First-principles data

With HISS+SOC, we obtain for a silver(II) fluoride(010) slab (Pbcn, no. 60) (thickness t = 5.3 Å) a calculated band gap of 0.57 eV. As measured, bulk AgF2 (alpha-AgF2, Pbca) has a band gap of 2.2 eV (ceramic, spectroscopic ellipsometry).

Calculations on a Cl4Cs2I2Pd(100) slab (I4/mmm, no. 139) (thickness t = 8.0 Å) with r²SCAN yield a calculated band gap of 1.49 eV.

With GGA-PBEsol, we obtain for a (001) film of Sc3Se (about 8 Å thick, with In for the outermost Sc) a calculated band gap of 0.00 eV.

With HSE, we obtain for NiTeS2 (R-3m) a calculated band gap of 0.00 eV.

Calculations on a slab cut parallel to the (101) plane of Ag2In (~8 Å slab cut parallel to {610} of the cubic parent structure, with Bi occupying the outermost In sites) with HSE yield a calculated band gap of 0.00 eV.

With GGA-PBEsol, we obtain for MnPd6Sb (P4/mmm, no. 123) a calculated band gap of 0.00 eV.

With GGA-PBEsol, we obtain for BrInO4Sb2 (P4/mmm, no. 123) a calculated band gap of 0.74 eV.

With HSE, we obtain for a slab cut parallel to the (100) plane of C2CoSc (film thickness ~12 Å) a calculated band gap of 0.00 eV.